First-principles data

SnSiO₄ (I-4, #82) / r2SCAN meta-GGA / electron effective mass m* 0.59 m_e
YPd₂Si₂ (I4/mmm, #139) / GGA-PBEsol / product of resistivity and electron mean free path along the c direction 7.465 10⁻¹⁶ Ω m²
B11 ZrAg (P4/nmm, #129), uniaxial strain ∥ [110]: +2.4% / GGA-PBEsol / electron-phonon coupling constant λ 0.276 / average distance an electron travels between collisions at 300 K 8.666 nm
defect chalcopyrite cadmium gallium selenide (I-4, #82) / PET-OMAD-S (machine-learned potential) (remark: without LO-TO splitting) / highest Γ-point phonon frequency 249 cm⁻¹ [expt.: highest zone-centre phonon = 257 cm⁻¹ (single crystal, room-temperature Raman)]
MgCdO₂ (P4/mmm, #123) / LDA (VWN) (remark: doubtful: it includes the strain energy of another functional's geometry) / mixing enthalpy with respect to Fm-3m CdO and Fm-3m MgO 135.9 meV/atom
indium antimonide (InSb) / GGA-PBEsol / isotropic shear modulus μ (Hill approximation) 20.73 GPa / aggregate Young's modulus Y (VRH) 53.51 GPa / c11 61.04 GPa / c12 33.37 GPa / c44 27.18 GPa / ν_VRH 0.291 [expt.: shear modulus = 23 GPa (isotropic average), Young's modulus = 61.9 GPa (zincblende, isotropic polycrystal average), C11 = 66.69 GPa (zincblende), C12 = 36.5 GPa (300 K), C44 = 30 GPa (single crystal), Poisson's ratio = 0.298 (isotropic average of measured elastic constants)]
MgZnO₂ (P-6m2, #187) / GGA-PBEsol / unit-cell edge length a 3.475 angstrom / unit-cell edge length c 4.281 angstrom / D_calc 4.513 g/cc / average nearest-neighbor distance ⟨dNN⟩ 2.006 angstrom / min. O–1NN distance 2.006 angstrom / maximum first-shell O–neighbour separation r_max 2.141 angstrom
rock-salt rubidium bromide (Fm-3m, #225), P = 4.5 GPa / GGA-PBEsol / K0 35 GPa [expt.: RbBr (NaCl structure, Fm-3m) at ambient pressure: bulk modulus = 13 GPa (298 K, adiabatic)]